First-principles data

| Formula | Symmetry | System | expt. | Theory | Theoretical band gap [eV] |
|---|---|---|---|---|---|
| CuAlC4N4 | P-43m, #215 | - | - | RS-DDH | 6.01 |
| BaAg2Pd | Cmcm, #63 | - | - | vdW-DF-cx | 0.00 |
| CaSi2 | P4_332, #212 | on the lattice of SrSi2 | unstrained CaSi2 (6-layer polytype, R-3m): band gap = 0 eV (metallic, no gap) | PBEsol | 0.00 |
| CrSeBr | C2/m | on the lattice of CrTeBr | - | r2SCAN+rVV10 | 1.17 |
| C20H12F2N4O4 | C2/c | +0.5% biaxial strain in the (100) plane | - | LDA | 1.40 |
| ZnSnSSe | P63mc | +0.5% biaxial strain in the (0001) plane | - | LDA | 0.67 |
| ZrSnSSe3 | - | sheet | - | HSE06 | 0.59 |
| Cs2NaSbF6 | Fm-3m, #225 | - | - | PBE0 | 6.22 |
| BaSrLa2N2O2 | R3m | R3m order with 30% unlike pairs | - | BEEF-vdW | 0.20 |
| Ba2Zn7Tl | P-4m2, #115 | - | - | r²SCAN | 0.00 |
| CIF3 | Cmc2_1, #36 | - | - | HSE06+D3 | 4.72 |
| La2PdCuO6 | R-3, #148 | - | - | mBEEF | 0.00 |
| HgV2O6 | Amm2, #38 | - | - | HSE06 | 2.83 |
| BF2 | P2_1/c, #14 | at 0.5 GPa | - | r2SCAN+D3(BJ) | 5.57 |
| Ni2CoGaO6 | R3 | - | - | HSE06 | 1.75 |
| LiTaS3 | Pnma | +2% biaxial strain in the (010) plane | - | GW (G0W0 from r2SCAN) | 1.78 |
| Ca2PdCuP2 | P-6m2, #187 | +1% biaxial strain in the (0001) plane | - | HSE06 | 0.00 |
| CrPt | Pmma | -3% biaxial strain in the (001) plane, other dimensions held | - | PBEsol+DMFT | 0.00 |
| Pt5PbP | P4/mmm, #123 | -1.2% biaxial strain in the (110) plane | - | HSE06 | 0.00 |
| In3GaP2As2 | Amm2, #38 | - | - | HSE06 | 0.84 |
| ZrCrSb | Pnma, #62 | - | - | HSE06 | 0.00 |
| 1T-Sc2CCl2 | - | - | - | HSE06+D3(BJ) | 1.61 |
| Pt5S8Se2 | P-3m1 | at 1.5 GPa | - | r2SCAN+D3(BJ) | 0.19 |
| CoNi3GeSi3 | R3, #146 | +3% biaxial strain in the (0001) plane, other dimensions held | - | HSE06 | 0.00 |
| V2CTe | P6_3/mmc, #194 | - | - | HSE12s | 0.00 |
| BaOsGeO6 | P312, #149 | +2.4% shear strain between [1-100] and [11-20] | - | SCAN0 | 2.63 |
| SrPd3Cu2 | P6/mmm | on the lattice of SrPd3Au2 | - | r²SCAN | 0.00 |
| Fe3As | Pm-3m, #221 | - | - | revTPSS | 0.00 |
| Mg2MnSe3 | Imm2 | at 2 GPa | - | MS2 | 1.71 |
| C6H4BrNO | P2_1, #4 | at 3 GPa | - | LDA | 0.70 |
| In3Al2As5 | R3m | - | - | HSE06 | 1.11 |
| Rb2SrSn2S4 | C2/m | +2% biaxial strain in the (001) plane | - | HSE06 | 1.39 |